{"compound": "TlTaO4", "space_group": "Pnc2", "method": "HSE06", "volume per atom [Å³/atom]": 12.7}
{"compound": "LiAlSi2O6", "space_group": "I-4, tetragonal", "method": "r2SCAN", "volume per atom [Å³/atom]": 12.2, "experimental value": "LiAlSi2O6 (C2/c): volume 9.71 Å³/atom (54 K, diffraction)"}
{"compound": "Sr2Pb", "space_group": "Pnma, orthorhombic", "method": "r2SCAN+rVV10", "bulk elastic modulus [GPa]": 26}
{"compound": "U2V", "space_group": "P6/mmm, hexagonal", "method": "r2SCAN", "calculated bandgap [eV]": 0.00}
{"compound": "Lu3Pt5Al6", "space_group": "Immm, orthorhombic", "method": "r2SCAN", "signed distance to the hull of all other phases (positive above) [meV per atom]": 0, "DOS at the Fermi level [per eV per atom]": 0.39}
{"compound": "La2Re7", "space_group": "R-3m", "method": "r2SCAN", "formation energy from the elements [eV/atom]": 0.22}
{"compound": "RbFeF4", "space_group": "P4/mbm", "method": "r2SCAN", "maximum local moment m_max [μ_B]": 3.95, "magnetisation μ0M [T]": 0.00, "energy of the lowest non-ferromagnetic order relative to the ferromagnetic state [meV per magnetic atom]": -128}
{"compound": "Cs3CoNbO5", "space_group": "P21/m, monoclinic", "method": "r2SCAN+U", "formation energy from the elements [eV/atom]": -2.13}
{"compound": "Na2CuF4", "space_group": "P21/c, monoclinic", "method": "r2SCAN", "calculated smallest valence-to-conduction band separation at the same k-point [eV]": 1.72}
{"compound": "Na3Mn2GeP", "space_group": "P4mm, tetragonal", "method": "PBE", "volume per atom [Å³/atom]": 19.5}
{"compound": "LuPtGa", "space_group": "Pnma, orthorhombic", "method": "r2SCAN", "net magnetization [Bohr magnetons per atom]": 0.00}
{"compound": "Hg3Au2S4", "space_group": "Ccce", "method": "r2SCAN+rVV10", "calculated bandgap [eV]": 1.72}
{"compound": "BaCrH8", "space_group": "I-4m2, tetragonal", "method": "r2SCAN", "calculated smallest valence-to-conduction band separation at the same k-point [eV]": 1.39}
{"compound": "Ti3O", "space_group": "R-3c, rhombohedral", "method": "r2SCAN", "volume per atom [Å³/atom]": 13.6, "experimental value": "Ti3O (P-31c): volume 13.72 Å³/atom (diffraction)"}
{"compound": "KYbO2", "space_group": "R-3m, rhombohedral", "method": "r2SCAN", "calculated bandgap [eV]": 0.61}
{"compound": "antifluorite lithium sulfide", "space_group": "Fm-3m, cubic", "method": "a fit to the RPA's screening (on r2SCAN's bands)", "inverse range of the dielectric screening [Å⁻¹]": 1.19}